Calculated properties

Q: What does PBEsol+D3(BJ) give for a freestanding sheet of H2S2Sr (two monolayers in the same orientation, hydrogen above sulfur)?
A: The theoretical bandgap energy is 3.78 eV.

Q: What does r2SCAN+D3(BJ) give for HNbS2 in R3m, rhombohedral?
A: The theoretical bandgap energy is 1.88 eV.

Q: What does HSE06 give for Au3Mg2Pd3 in Pmm2, orthorhombic (periodic 1/1 multilayer)?
A: The theoretical bandgap energy is 0.00 eV.

Q: What does HISS give for AlCoFeGaIr2Mn2 in P-4m2, tetragonal (periodic 2/2 multilayer)?
A: The theoretical bandgap energy is 0.00 eV.

Q: What does HSE06 give for Ge2TaV2Zr in P4mm, tetragonal?
A: The theoretical bandgap energy is 0.00 eV.

Task: estimate the SCAN result for Re2AlGaSi2 in P21/m (2 + 2 superlattice).
Answer: theoretical bandgap energy 0.59 eV

Task: estimate the GW (G0W0 from HSE06) result for BiO3Y in P3m1, trigonal (periodic 1/1 multilayer).
Answer: theoretical bandgap energy 4.05 eV
Experimentally, BiO3Y (defective fluorite-type cubic, Fm-3m) has a smallest direct gap of 3.6 eV (film, spectroscopic ellipsometry and optical transmission).

Q: What does r²SCAN give for Au6CuIn2Pd in P3m1, trigonal (periodic 1/1 multilayer)?
A: The theoretical bandgap energy is 0.00 eV.

Q: What does PBEsol give for CeO4Sn in P4/mmm, tetragonal (periodic 1/1 multilayer)?
A: The theoretical bandgap energy is 0.60 eV.

Q: What does r²SCAN give for FeScSeSi in C2/m, monoclinic (periodic 2/2 multilayer)?
A: The theoretical bandgap energy is 0.00 eV.

Q: What does HSE06 give for Fe2TiSi in Fm-3m?
A: The theoretical bandgap energy is 1.96 eV.
In experiments on Fe2TiSi (full Heusler L2_1, Fm-3m), the band gap is 0.4 eV (film, 300 K, optical absorption).

Task: estimate the PBEsol result for TiSnS4 in P-4m2 (2 + 2 superlattice).
Answer: theoretical bandgap energy 0.29 eV

Task: estimate the TPSSh result for SnS2 in I-42d.
Answer: theoretical bandgap energy 2.89 eV
In the lab, SnS2 (hexagonal, P-3m1) shows a band gap of 2.3 eV.

Q: What does PBEsol0 give for In2GaAlAs4 in Cm?
A: The theoretical bandgap energy is 1.51 eV.

Task: estimate the LAK result for ZrHfSi2 in Pmn21.
Answer: theoretical bandgap energy 0.00 eV

Q: What does HSE03 give for Al3Ru2 in I4/mmm, tetragonal?
A: The theoretical bandgap energy is 0.00 eV.

Q: What does LDA give for a freestanding sheet of CoSe?
A: The theoretical bandgap energy is 0.00 eV.

Task: estimate the HSE06 result for Cr3Sn2V3 in R-3, rhombohedral (periodic 2/2 multilayer).
Answer: theoretical bandgap energy 0.00 eV

Q: What does r²SCAN give for Fe2CoNi2Ir7 in Cmm2 (2 + 2 superlattice)?
A: The theoretical bandgap energy is 0.00 eV.

Q: What does HSE06+D3 give for TiBr2I2 in Cmmm?
A: The theoretical bandgap energy is 1.28 eV.

Q: What does HSE06 give for orthorhombic GeS in Pnma?
A: The theoretical bandgap energy is 1.69 eV.
Experiment gives GeS (Pnma) a band gap of 1.8 eV (300 K).

Q: What does PBEsol give for Nb2NiRu in Pmma, orthorhombic (periodic 2/2 multilayer)?
A: The theoretical bandgap energy is 0.00 eV.

Q: What does PBEsol give for Cr2IrNb4Rh in P4/mmm, tetragonal (periodic 1/1 multilayer)?
A: The theoretical bandgap energy is 0.00 eV.

Task: estimate the PBEsol result for BiO4Ta in P2/c, monoclinic.
Answer: theoretical bandgap energy 2.73 eV
Measurements on BiO4Ta (P-1) find a band gap of 3.06 eV (powder, UV-vis diffuse reflectance).